First-principles data

crystal & space group & method & estimated Ce³⁺ Stokes shift [eV] & estimated spectral width of each of the two luminescence bands of trivalent cerium at 300 K [meV] \\
\hline
CaSiN2 & P212121, no. 19 & an estimate of Ce³⁺'s light (PBEsol ΔSCF and a learned potential's force constants) & 0.18 & 176 \\